{"formula": "C1 N1 Ti1 V1", "sg": "P4/mmm, no. 123", "case": "(110)-oriented surface, 4.1 Å thick", "xc": "r2SCAN+rVV10", "remark": "doubtful: it includes the strain energy of another functional's geometry", "surface formation energy [J m⁻²]": 1.84}
{"formula": "Al2 As1 P1", "sg": "R3m, no. 160", "case": "(11-20)-oriented surface, 13.8 Å thick", "xc": "HSE06", "electron affinity χ [eV]": 4.39}
{"formula": "Mg1 O3 Zn2", "case": "(010)-oriented film, slab thickness ca. 15 Å, Miller indices {110} referred to the underlying cubic lattice", "xc": "LDA", "valence band maximum below the vacuum level [eV]": 6.51}
{"formula": "zinc-blende aluminium antimonide", "measured": "longitudinal speed of sound = 4.85 km/s (298 K), transverse speed of sound = 2.84 km/s, Debye temperature = 292 K (zincblende, 300 K)", "xc": "r2SCAN", "speed of sound (longitudinal, polycrystalline) [km s⁻¹]": 4.870, "polycrystalline transverse sound velocity [km s⁻¹]": 2.789, "elastic Debye temperature θ_D [K]": 298.9}
{"formula": "Br1 Cl3 Na4", "sg": "Pm-3m, no. 221", "xc": "PBEsol", "density ρ [g cm⁻³]": 2.493, "mean nearest-neighbour distance [Å]": 2.850, "unit-cell parameter a [Å]": 5.701, "average nearest-neighbor distance around Cl (CN = 6) [Å]": 2.850, "average nearest-neighbor distance around Br (CN = 6) [Å]": 2.850}
{"formula": "Ge2 S1 Se1", "sg": "Pmn2_1, no. 31", "case": "neutral S_Se center, 32-atom supercell", "measured": "undoped Ge2 S1 Se1 (alloy, Pnma): band gap = 1.38 eV (polarised absorption and photoreflectance)", "xc": "PBE0@PBE", "computed largest gap near E_F [eV]": 2.117, "computed energy of the lowest unoccupied state relative to the highest occupied state [eV]": 2.117}
{"formula": "As1 Bi1 Ga2", "sg": "R3m, no. 160", "case": "(11-20)-oriented surface, 4.2 Å thick", "xc": "LDA", "mean nearest-neighbour distance [Å]": 2.459, "separation of the film's two opposite outermost atomic planes [Å]": 3.043, "shortest interatomic distance [Å]": 2.382}
{"formula": "Ga2 Se1 Te1", "sg": "Cm, no. 8", "measured": "GaTe0.5Se0.5 (alloy, monoclinic, C2/m): band gap = 1.8 eV (nanostructure, photoluminescence)", "xc": "HSE06@PBE", "computed minimum direct energy gap [eV]": 1.273}
{"formula": "LaSiGeNbO8", "sg": "I-4m2", "xc": "LDA", "K_0 [GPa]": 200}
{"formula": "TiMo3N2", "sg": "Imm2", "xc": "PBEsol", "formation enthalpy [eV per atom]": -0.73}
{"formula": "metallic silver", "sg": "R-3m, no. 166", "case": "(11-20)-oriented surface, 5.7 Å thick", "measured": "Ag (Fm-3m): mean surface energy = 1.14 J/m² (crystal-vapor)", "xc": "PBEsol", "surface formation energy [J m⁻²]": 1.19}
{"formula": "tungsten hemicarbide", "sg": "Pbcn, no. 60", "case": "(001)-oriented surface, 5.2 Å thick", "xc": "PBEsol", "surface formation energy [J m⁻²]": 3.51}
{"formula": "beryllium", "sg": "P6_3/mmc, no. 194", "xc": "PBEsol", "near-Fermi-level density of states (DOS, window half-width ≈ 0.2 eV) [states/eV per atom]": 0.068}
{"formula": "Cd3 S1 Se1 Te1", "sg": "P3m1, no. 156", "xc": "LDA", "remark": "doubtful: it includes the strain energy of another functional's geometry", "formation enthalpy [eV per atom]": -0.49}
{"formula": "Cr1 N3 V1 W1", "sg": "P3m1, no. 156", "case": "C_N center (next to 3 Cr and 3 W), doped with 8.33% carbon", "xc": "LDA", "near-Fermi-level density of states (DOS, window half-width ≈ 0.4 eV) [states/eV per atom]": 0.579}
{"formula": "S3 Te1 W2", "sg": "P3m1, no. 156", "case": "neutral Vac_S center (site 3 of 3), 24-atom supercell", "xc": "LDA", "remark": "doubtful", "net spin magnetisation per cell [μB]": 0.011}